Computed values

Calculations on orthorhombic Zn(SCN)2 (Fdd2) with DFT (r2SCAN) yield a volumetric mass density of 1.53 g cm⁻³, an E_hull (compound itself excluded from the hull) of 299 meV/atom and a cohesive energy per atom of 4.58 eV/atom.

Calculations on Pr2MgAu5Zn2 (R-3m) with DFT (r2SCAN) (remark: 4f moments left out) yield a net magnetization of 0.0 μ_B/atom.

Calculations on tetragonal MgGa2Te4 (I-4) with rev-vdW-DF2 yield a volumetric mass density of 4.94 g cm⁻³ and an E_hull (compound itself excluded from the hull) of -4 meV/atom.

Calculations on tetragonal BeSn(PO4)2 (P-4) with r2SCAN+rVV10 yield a min ω_opt(Γ) of 40 cm⁻¹ and a highest zone-centre phonon wavenumber with the longitudinal-optical (LO) correction of 1240 cm⁻¹.

Calculations on KSnBO3 (P-3m1) with DFT (r2SCAN) yield a volumetric mass density of 3.84 g cm⁻³, an E_hull (compound itself excluded from the hull) of 8 meV/atom and a cohesive energy per atom of 5.24 eV/atom.

Calculations on rhombohedral lead chloroiodide (R-3m) with hybrid DFT (HSE06) yield a calculated Eg^dir of 3.21 eV.

With r2SCAN+D3, we obtain for orthorhombic BiI2Br (Pnma) a lightest principal electron mass of 0.27 m_e, a maximum directional electron effective mass of 3.87 m_e, an electron DOS mass of 1.97 m_e, an energy separation to the next conduction band at the CBM of 0.15 eV, a closest approach in energy of the next band to the lowest conduction band in the vicinity of the CBM of 0.00 eV and a hole effective mass in the lightest direction of 0.59 m_e.

Calculations on Sr2MgMoO6 (I4/m) with r2SCAN+U yield a volumetric mass density of 5.28 g cm⁻³ and an E_hull (compound itself excluded from the hull) of -35 meV/atom.

With DFT (r2SCAN), we obtain for rhombohedral Li3NiIr3Si (R-3m) a maximum zone-center phonon frequency without the nonanalytic correction of 556 cm⁻¹ and a frequency of the lowest-lying optical mode of -38 cm⁻¹.

With DFT (r2SCAN), we obtain for Ruddlesden-Popper Ba2ZrO4 an electronic contribution to the dielectric constant from r2SCAN of 4.15.

With DFT (r2SCAN), we obtain for tetragonal Li3Ba2F7 (P-42_1m) a volumetric mass density of 3.92 g cm⁻³, an E_hull (compound itself excluded from the hull) of 70 meV/atom and a cohesive energy per atom of 4.87 eV/atom.

Experimentally, B2O3 (P3121) has a volume of 9.05 Å³/atom (diffraction). With hybrid DFT (HSE06), we obtain for alpha-diboron trioxide a V/N of 10 Å³/atom.

With r2SCAN+rVV10, we obtain for tetragonal CaCuSbAs (P4/nmm) a min ω_opt(Γ) of -37 cm⁻¹ and a maximum zone-center phonon frequency without the nonanalytic correction of 206 cm⁻¹.

Calculations on monoclinic NaTlO (P2_1/m) with G0W0 with spin-orbit coupling yield a calculated bandgap of 2.1 eV.

With DFT (r2SCAN), we obtain for rhombohedral TlBa2TeO6 (R-3) an E_form of -2.0 eV/atom.

Calculations on orthorhombic GaTeCl (Pnnm) with DFT (r2SCAN) yield an ε_inf of 5.50.

Calculations on orthorhombic KNaCd2P2 (Pmma) with r2SCAN+rVV10 yield a volumetric mass density of 3.88 g cm⁻³, an E_hull (compound itself excluded from the hull) of 58 meV/atom and a cohesive energy per atom of 2.37 eV/atom.

Calculations on tetragonal ScBeC (P4/nmm) with DFT (r2SCAN) yield a largest atom-resolved magnetic moment of 0.19 Bohr magnetons, a spontaneous magnetization of 0.00 T and a magnitude of the spin polarization at the Fermi level of 0.0 %.

With DFT (PBE), we obtain for trigonal Y3CH2Cl2 (P3m1) a volumetric mass density of 3.79 g cm⁻³, an E_hull (compound itself excluded from the hull) of 50 meV/atom, a cohesive energy per atom of 4.68 eV/atom and a density of states at the Fermi energy of 0.33 per eV per atom.

With DFT (r2SCAN), we obtain for rhombohedral PdCuH2 (R-3m) a volumetric mass density of 8.93 g cm⁻³, a cohesive energy per atom of 3.11 eV/atom and a density of states at the Fermi energy of 0.16 per eV per atom.

With DFT (r2SCAN), we obtain for tetragonal Ta2Ni2H3 (P-4m2) an E_form of -0.1 eV/atom.

Calculations on rhombohedral AgCd(NO2)3 (R3) with DFT (r2SCAN) yield a V/N of 20 Å³/atom.

Calculations on MgHg (Pm-3m) (wavelength: 633, thickness: 10) with DFT (PBE) yield a C* (CIE L*C*h) of 10, a flat-surface absorptance averaged over the solar spectrum of 12 %, a daylight transmittance at a film thickness of 10 nm of 35 %, a photon-energy span of the hyperbolic band of 0.00 eV and a reflectance difference between polarizations at 633 nm of 0 points.

Experiment gives PbO (phase not stated) a density of 9.5 g/cm³ (293 K) and a cohesive energy of 661.5 kJ/mol, or 3.428 eV per atom (298 K). With r2SCAN+rVV10, we obtain for monoclinic plumbous oxide (C2/c) a volumetric mass density of 9.73 g cm⁻³, an E_hull (compound itself excluded from the hull) of 17 meV/atom and a cohesive energy per atom of 4.23 eV/atom.

With r2SCAN+rVV10, we obtain for Li2PtSe3 (C2/m) a volumetric mass density of 6.53 g cm⁻³, an E_hull (compound itself excluded from the hull) of 89 meV/atom and a cohesive energy per atom of 3.75 eV/atom.

With DFT (r2SCAN), we obtain for ZrRuSb (F-43m) an intraband plasma energy at the r2SCAN level of 4.10 eV, a line resistivity at 8 nm linewidth and 300 K (square cross-section, r2SCAN) of 74.6 μΩ·cm, a phonon contribution to the resistivity at 77 K (Ziman formula, r2SCAN meta-GGA) of 10.64 μΩ·cm, a phonon-limited temperature coefficient of resistivity α (r2SCAN, 300 K) of 0.36 % per K, a Drude momentum relaxation time at T = 300 K calculated with r²SCAN of 4.6 fs and a ρ_max/ρ_min over crystal directions in r2SCAN of 1.

Calculations on BaSrSb3 (Imm2) with r2SCAN+rVV10 yield a net magnetization of 0.0 μ_B/atom.

With PET-OMAD, quasi-harmonic to first order (on a structure that the potential relaxed and DFT didn't), we obtain for hexagonal Y2CI (P6_3/mmc) an αL (directional avg., 300 K, ML potential) of 14.0 ppm/°C, a mean Grüneisen constant at 300 K using a machine-learned force field of 1.58, an a-axis CTE at 300 K (MLIP) of 11.8 ppm/°C, a linear thermal expansivity parallel to b at T = 300 K (machine-learned force field) of 11.8 ppm/°C and a thermal expansion coefficient along the c axis at 300 K from a machine-learned potential of 18.3 ppm/°C.

With DFT (r2SCAN), we obtain for Zr4BN3 (Pm-3m) a r2SCAN electron-phonon resistivity at 300 K in the lowest-resistivity direction of 23.51 μΩ·cm, a ρ_max/ρ_min over crystal directions in r2SCAN of 1, a phonon contribution to the resistivity at 77 K (Ziman formula, r2SCAN meta-GGA) of 2.20 μΩ·cm, a temperature coefficient of the phonon-limited resistivity at 300 K of 0.44 % per K, a Drude momentum relaxation time at T = 300 K calculated with r²SCAN of 7.2 fs and an intraband plasma energy at the r2SCAN level of 5.38 eV.

Calculations on Pt4Cd3Ge5 (P-43m) (wavelength: 633, thickness: 10) with PBEsol, from the optical spectrum yield a plasma frequency of the Drude term of 5.44 eV.

Calculations on trigonal TiGe2O6 (P312) (non-spin-polarized) with r2SCAN+rVV10 yield a calculated Eg^dir of 2.91 eV.

Calculations on SrPt3Sb (P4mm) with DFT (r2SCAN) yield a volumetric mass density of 12.39 g cm⁻³, an E_hull (compound itself excluded from the hull) of 41 meV/atom and a density of states at the Fermi energy of 0.63 per eV per atom.